DFT results

MoAuZn (P4mm) was studied in MS1, where its mean atomic volume equals 15.2 Å³ per atom. Within DFT (PBEsol), Ti2TaNbC4 (P4mm) is found to have a mean atomic volume of 10.5 Å³ per atom. Within PET-OMat-S (machine-learned potential), β-silicon nitride is found to have a mean atomic volume of 10.6 Å³ per atom. In experiments on it, the volume is 10.40 Å³/atom (295 K, diffraction). Within DFT (r2SCAN), WCoAl5 (P4/mmm) is found to have a mean atomic volume of 14.8 Å³ per atom.